Simulation summary

r2SCAN predicts that Hf$_{5}$GaSn$_{3}$ (P6$_{3}$/mcm) has a V/N of 20.6 Å^3/atom. r2SCAN gives the (100) surface of TlBa$_{2}$SbO$_{6}$ (Fm$\bar{3}$m) (remark: may be polar) an E$_{surf}$ of 1.05 J m⁻². HSE06 gives BaCuS$_{3}$ (P2$_{1}$) a computed VBM–CBM gap of 0.00 eV. r2SCANh predicts that GaAl15C8S8 (C2) has a formation energy per atom of -0.71 eV atom⁻¹. GW (G0W0 from r2SCAN) predicts that Mg$_{2}$InSbN$_{4}$ (Pmn2$_{1}$) (start: r²SCAN) has a computed VBM–CBM gap of 2.55 eV. RPBE gives the (11$\bar{2}$0) surface of GaAlSb$_{2}$ (R3m) an adsorption energy of atomic carbon at the GGA-RPBE level of 3.81 eV. r2SCAN predicts that a Se$_{\mathrm{i}}$ center in nickel digermanide (NiGe$_{2}$) (Cmce) has a total magnetic moment of the cell with one extra Se atom relative to the pristine cell of 0.00 Bohr magnetons. r2SCAN gives Sc$_{5}$Se$_{7}$ (C2/m) an elongation of the Wulff polyhedron of 1.01, a flatness of the Wulff polyhedron of 1.32, a relative area of the most exposed facet family in the Wulff construction of 51 %, a ⟨γ⟩_Wulff of 0.489 J m⁻², a nanoparticle formation energy (size 5 nm) of -1.804 eV atom⁻¹ and a Wulff shape sphericity Ψ of 0.85. r2SCAN predicts that Sc$_{16}$IrC$_{8}$ (P$\bar{3}$m1) has a magnetization M of 0.00 μ_B/atom. r2SCAN+rVV10 predicts that spinel zinc aluminum selenide has a V/N of 21.0 Å^3/atom. Measurements on ZnAl2Se4 (I-4) find a volume of 23.58 Å³/atom (diffraction). r2SCAN gives the (110) surface of Nb$_{3}$Te (Pm$\bar{3}$n) an E$_{surf}$ of 1.59 J m⁻². r2SCAN predicts that the (110) surface of Cu3Au-type Mg$_{3}$In has an E$_{surf}$ of 0.71 J m⁻².